{"formula": "N₄NbTiV₂", "sg": "P4/mmm, No. 123", "case": "biaxially strained by +1% in the (110) plane", "xc": "DFT (r2SCAN)", "volume [Å³/atom]": 10}
{"formula": "Ba₂Ni₃Pt", "sg": "R3̄m, No. 166", "case": "-1% [0001] uniaxial strain", "xc": "DFT (PBEsol)", "volume [Å³/atom]": 18}
{"formula": "AuHfNi₂Zr", "sg": "Cmmm, No. 65", "case": "biaxially strained by +2% in the (001) plane", "xc": "PET-OMat-S (machine-learned potential)", "volume [Å³/atom]": 17}
{"formula": "GeLuPt₃", "sg": "P4mm, No. 99", "xc": "hybrid DFT (HSE06)", "volume [Å³/atom]": 18}
{"formula": "MnB₂ (manganese diboride)", "sg": "P6/mmm, No. 191", "expt.": "volume 7.92 Å³/atom (diffraction)", "xc": "SOGGA11", "volume [Å³/atom]": 8}
{"formula": "ε-Cu3Sn", "sg": "Pmmn", "case": "+2.4% uniaxial strain along [010]", "expt.": "unstrained Cu3Sn (Pmmn): volume 14.05 Å³/atom (diffraction)", "xc": "DFT (PBEsol)", "volume [Å³/atom]": 14}
{"formula": "CaV₂O₆ (calcium metavanadate)", "sg": "P3̄1m, No. 162", "xc": "DFT (PBEsol)", "volume [Å³/atom]": 12}
{"formula": "Sc2TiC2", "sg": "C2/m", "xc": "PET-OMat-S (machine-learned potential)", "volume [Å³/atom]": 15}
{"formula": "AsBeK₄P", "sg": "R3m, No. 160", "xc": "rSCAN", "volume [Å³/atom]": 33}
{"formula": "β-arsenic(III) telluride", "case": "+1.6% [0001] uniaxial strain", "expt.": "unstrained As2Te3 (C2/m): volume 28.35 Å³/atom (300 K, diffraction)", "xc": "DFT (LDA)", "volume [Å³/atom]": 27}
{"formula": "Cs₂F₆LiRh", "sg": "Fm3̄m, No. 225", "xc": "DFT (r2SCAN)", "volume [Å³/atom]": 16}
{"formula": "BiScZr", "sg": "I4/mmm, No. 139", "xc": "DFT (r2SCAN)", "volume [Å³/atom]": 24}